Formula & Symmetry & Case & measured & Method & Result \\
\hline
Al2 B4 Li1 N1 & R$\bar{3}$m, #166 & (0001)-oriented surface & - & r²SCAN & surface energy 1.1 J/m² \\
As2 O5 & C2/c, #15 & - & As2 O5 (amorphous): density = 4.32 g/cm³ (298 K) & HSE06 & theoretical least direct gap 3.96 eV; density 4.75 g/cm³; energy above competing phases 36 meV/atom \\
C1 Cu1 Ta2 & P6$_3$/mmc, #194 & - & - & PBEsol & density 13.42 g/cm³; energy above competing phases 207 meV/atom; states at Fermi level 0.55 per eV per atom \\
Cr3Re2C4 & R3m & - & - & r²SCAN & shear modulus 257 GPa; Young's modulus 626 GPa \\
Cs2 O1 & P4$_2$/mnm, #136 & - & Cs2 O1 (R-3m): volume = 33.10 Å³/atom (diffraction) & r²SCAN & volume 35 Å³ per atom \\
B6 Na2 Zn1 & P4/mmm, #123 & - & - & r²SCAN & net moment 0.0 μB per atom \\
Bi2FeCrO6 & R3 & (01-12) surface & - & r²SCAN & surface energy 0.8 J/m² \\
HgCdO2 & R-3m & - & - & HSE06 & net moment 0.0 μB per atom \\